Cs3NdCl6 (Pbcm): theory against experiment

Volume: calculated: r²SCAN+rVV10 35.49 Å³/atom | measured: 36.60 Å³/atom (diffraction)